Calculated properties

DFT (PBE) run on Hf2Si2CGe3 (space group Amm2) finished: density of states within about 0.2 eV of the Fermi level = 0.490 states/eV per atom
vdW-DF2 run on ordered Rb0.5K0.5ZnF3 (space group Fm-3m) finished: formation energy = -2.92 eV/atom
SCAN run on FeMoPBi (space group P3m1) finished: calculated band gap = 0.00 eV
DFT (PBE) run on ordered Ga0.8Al0.2Sb (space group Imm2) finished: lattice constant a = 4.407 Å, lattice constant b = 21.99 Å, lattice constant c = 6.211 Å, density = 5.047 g/cm³, mean distance to the nearest neighbour = 2.692 Å
DFT-LDA run on rock-salt InSb (space group Fm-3m), +0.5% biaxial strain in the (001) plane finished: lowest optical phonon at the zone centre (negative if imaginary) = 102.9 cm⁻¹
r2SCAN+D3(BJ)-ATM run on WS2 (tungsten disulfide) (space group P6_3/mmc), +3% (0001) biaxial strain (remark: without LO-TO splitting) finished: highest zone-center phonon frequency = 426 cm-1; vs experiment: unstrained WS2 (P63/mmc): highest zone-centre phonon = 438.3 cm⁻¹ (powder, 300 K, infrared reflectance)
PBE+D3 run on Cd2B2O5 (cadmium pyroborate) (space group P-1), +1% (010) biaxial strain (remark: doubtful) finished: hole mass (harmonic mean over directions) = 3.709 m_e
HSE06@PBE run on M'-yttrium tantalate (space group P2/c), -0.8% (001) biaxial strain finished: calculated band gap = 5.92 eV; vs experiment: YTaO4 (P2/c): optical gap = 5.1 eV (at an unstated temperature, from absorption and luminescence, on a powder)
PBE+D3(BJ) run on TaReS3Se (space group P3m1) finished: volume = 18.2 Å³/atom
DFT-LDA run on ordered MgSn0.5Si0.5N2 (space group Ama2) finished: volume = 12.0 Å³/atom
DFT (PBE) run on CsLiMoO4 (cesium lithium molybdate) (space group I-4) finished: static dielectric constant = 6.6
r2SCAN+rVV10 run on Ga2SeS (space group P-6m2), -1.2% biaxial strain in the (0001) plane finished: volume = 22.6 Å³/atom